Crystal & Symmetry & System & Theory & Remark & Result & experiment \\
\hline
MgTi3Fe8 & R3m & - & r2SCAN meta-GGA & doubtful & density of states within about 0.4 eV of the Fermi energy 0.557 states/eV per atom; spin polarisation in the vicinity of the Fermi level -18.56 %; highest spin magnetic moment among all atomic sites 2.497 Bohr magnetons & - \\
tetragonal Ru$_{2}$Cu$_{7}$Al$_{3}$ & I$\bar{4}$m2 & under biaxial strain of +3% in the (001) plane & r2SCAN meta-GGA & - & net magnetic moment μ 0.1 μ_B/atom & - \\
orthorhombic InGa$_{3}$AsSb$_{3}$ & Amm2 & - & r2SCAN meta-GGA & doubtful & k at 589 nm 1.390 & - \\
δ-Al$_{3}$Ni$_{2}$ & P$\bar{3}$m1 & - & rSCAN & - & density of states within about 0.2 eV of the Fermi energy 0.239 states/eV per atom & - \\
In7GaAs5Sb3 & R3m & - & DFT-LDA & doubtful: it includes the strain energy of another functional's geometry & formation energy -0.1 eV per atom & - \\
triclinic Na$_{2}$Ba$_{2}$UO$_{2}$S$_{4}$ & P$\bar{1}$ & - & r2SCAN+D3(BJ) & - & m$_{h}$* (harmonic average over directions) 1.774 m0 & - \\
monoclinic Ru$_{2}$Ge$_{3}$ & C2/c & - & r2SCAN meta-GGA & doubtful: the gap is so narrow that the bands may be inverted & electron effective mass m* 1.03 m0 & - \\
orthorhombic CoNi$_{3}$ & Pmmn & - & DFT-LDA & - & net magnetic moment μ 0.9 μ_B/atom & CoNi3 (alloy, Fm-3m): saturation moment per atom = 0.9625 μB (magnetic induction) \\
Ti3Pt4 & I4/mmm & - & PET-OMat-S (machine-learned potential) & - & C$_{44}$ 76.95 GPa; Poisson's ratio from the Hill-averaged bulk and shear moduli 0.352 & - \\
tetragonal Ni$_{2}$CuGa & P4/mmm & - & DFT (PBEsol) & without LO-TO splitting & highest-frequency Γ mode without LO–TO splitting 279 cm⁻¹ & - \\
tetragonal Ba$_{2}$UCrO$_{6}$ & P4/mmm & 33% unlike-species pairs, P4/mmm ordering & M06-SX & - & calculated bandgap energy 3.5 eV & - \\
tetragonal K$_{2}$BaTa$_{2}$O$_{7}$ & I4/mmm & constrained to the K$_{2}$SrTa$_{2}$O$_{7}$ lattice & r2SCAN meta-GGA & - & calculated lowest direct band-gap energy E$_{dir}$ 2.929 eV & - \\
Cs4Se2TeS3 & P1 & P1 order with 25% unlike pairs & r2SCAN meta-GGA & - & V/N 39 Å3/atom & - \\
CaSnN2 & Pmmn & - & PET-OMat-S (machine-learned potential) & - & lowest zone-center optical phonon frequency (negative if imaginary) 46.27 cm⁻¹ & - \\
rhombohedral Hf$_{2}$VCr$_{2}$N$_{5}$ & R3m & - & DFT (PBEsol) & doubtful & density of states within about 0.2 eV of the Fermi energy 0.393 states/eV per atom; spin polarisation in the vicinity of the Fermi level 33.80 % & - \\
orthorhombic La$_{3}$Ni$_{2}$Sn$_{7}$ & Cmmm & - & GAM & doubtful: it includes the strain energy of another functional's geometry & formation energy -0.5 eV per atom & - \\
hexagonal KCdCO$_{3}$H & P$\bar{6}$m2 & - & r2SCAN meta-GGA & - & electron effective mass m* 0.37 m0 & - \\
tetragonal Hf$_{2}$ZrPbO$_{8}$ & P$\bar{4}$2m & - & DD-PBE0 & - & calculated bandgap energy 3.8 eV & - \\
C6H4N2Se & P21/c & - & PET-OMAD-S+D3(BJ) (machine-learned potential) & - & lowest zone-center optical phonon frequency (negative if imaginary) 36.19 cm⁻¹ & - \\
triclinic YScTl$_{2}$Se$_{4}$ & P1 & - & DFT (PBEsol) & - & formation energy -1.3 eV per atom & - \\
cubic Sr$_{6}$N$_{2}$BiAs & Fm$\bar{3}$m & constrained to the Sr$_{6}$N$_{2}$BiSb lattice & r2SCAN meta-GGA & - & calculated bandgap energy 0.7 eV & - \\
TiSeHBr & R3m & on the lattice of HfSeHBr & HSE06+D3(BJ) & - & calculated lowest direct band-gap energy E$_{dir}$ 1.864 eV & - \\
tetragonal In$_{3}$GaAs$_{3}$Sb & P4/mmm & - & r2SCAN meta-GGA & - & unit-cell parameter a 4.067 Å; unit cell dimension c 11.44 Å; mass density 6.679 g/cc; mean nearest-neighbour (NN) spacing 2.718 Å & - \\
tetragonal Hg$_{4}$Ag$_{5}$ & I4/mmm & - & SevenNet-0 (machine-learned potential) & - & C$_{44}$ 4.29 GPa; Poisson's ratio from the Hill-averaged bulk and shear moduli 0.465 & - \\
rhombohedral Ti$_{2}$W$_{2}$C$_{3}$ & R$\bar{3}$m & - & PET-OMat-S (machine-learned potential) & without LO-TO splitting & highest-frequency Γ mode without LO–TO splitting 671 cm⁻¹ & - \\
rhombohedral Ga$_{2}$ScB$_{2}$N$_{5}$ & R3m & constrained to the Ga$_{2}$AlB$_{2}$N$_{5}$ lattice & HSE06 hybrid DFT & - & calculated bandgap energy 3.4 eV & - \\
tetragonal Cs$_{2}$CrClBr$_{5}$ & I4mm & under biaxial strain of -1.2% in the (001) plane & rev-vdW-DF2+U & - & net magnetic moment μ 0.3 μ_B/atom & - \\
trigonal La$_{2}$Al$_{2}$Pb$_{3}$Ge & P3m1 & ε_[11$\bar{2}$0] = +0.8%, uniaxial & DFT (PBEsol) & - & V/N 28 Å3/atom & - \\
tetragonal Co$_{7}$CuN$_{2}$ & P4/mmm & - & LAK & - & density of states within about 0.2 eV of the Fermi energy 0.551 states/eV per atom; spin polarisation in the vicinity of the Fermi level -82.97 %; highest spin magnetic moment among all atomic sites 2.067 Bohr magnetons & - \\
tetragonal TiW$_{4}$ & I4/m & - & PET-OMat-S (machine-learned potential) & - & C$_{44}$ 83.49 GPa; Poisson's ratio from the Hill-averaged bulk and shear moduli 0.339; isotropic aggregate V$_{P}$ 4.778 km s⁻¹; v$_{t}$ (polycrystal) 2.357 km s⁻¹; elastic Debye temperature θ$_{D}$ 312.2 K & - \\
UCo2P2 & P4/nmm & - & MACE-MPA-0 (machine-learned potential) & - & V/N 14 Å3/atom & - \\
rhombohedral Sr$_{2}$In$_{3}$GaO$_{8}$ & R$\bar{3}$m & - & evGW0@r2SCAN & - & calculated lowest direct band-gap energy E$_{dir}$ 3.510 eV & - \\